At the PBE+D3(BJ) level, the neutral sulfur vacancy (V_{S}) (next to 2 Ta and 1 W) in ReS₈Ta₂W [Pmm2] (calculated in a cell of 24 atoms) shows an average outward displacement of the defect's nearest neighbors of -0.081 Å and a largest displacement of a host atom of 0.112 Å. At the PBE+D3 level, In2GaSe2S [Cm] shows a reciprocal of the direction-averaged inverse hole effective mass of 0.158 m_0. According to PET-OMat-S (machine-learned potential), Co₉Nb₂Ti [Cmmm] has a bulk modulus K of 203 GPa. At the r²SCAN level, a (0 1 0)-oriented surface of silica [Cc] (8.7 Å thick) shows an ionization potential of 6.71 eV. Experiment gives SiO2 (amorphous) an ionisation energy of 9.4 eV. At the PBE level, a (1 0 0)-oriented surface of Fe₃Ni₂Pt [Cmmm] (3.7 Å thick) shows an average nearest-neighbor distance ⟨dNN⟩ of 2.444 Å, a slab thickness d between the centres of the outermost atoms of 2.166 Å and a minimum nearest-neighbour distance of 2.393 Å. At the PBE0@PBE level, a (112̄0)-oriented surface of alpha-NaFeO2-type potassium bismuth sulfide (8.2 Å thick) shows a calculated minimum direct band gap of 3.452 eV. Measurements on bulk KBiS2 (alloy, Fm-3m) find a band gap of 1.23 eV (diffuse reflectance). At the PBE level, a (0 0 1)-oriented surface of ordered WGe₀.₅Si₁.₅ [Imma] (12.0 Å thick) shows a surface energy γ of 2.12 J m-2. According to LDA, a (1 1 1)-oriented surface of vacancy-ordered double perovskite rubidium hexachlorotitanate [Fm3̄m] (22.8 Å thick) has an ionization potential of 6.79 eV. At the LDA level, Y2InGaO6 [R3] shows a formation energy of -2.91 eV/atom. According to r²SCAN, O₅TaV [Pnma] has a formation energy of -2.86 eV/atom. At the PBEsol level, a (112̄0)-oriented surface of N₄Nb₂TaZr [P3m1] (7.5 Å thick) shows an electron work function of 3.95 eV. At the PBEsol level, BaMg2Tl [Fm-3m] shows an a-axis lattice constant of 7.630 Å, a density ρ of 5.837 g/cc, an average nearest-neighbor distance ⟨dNN⟩ of 3.304 Å and a minimum nearest-neighbour distance of 3.304 Å.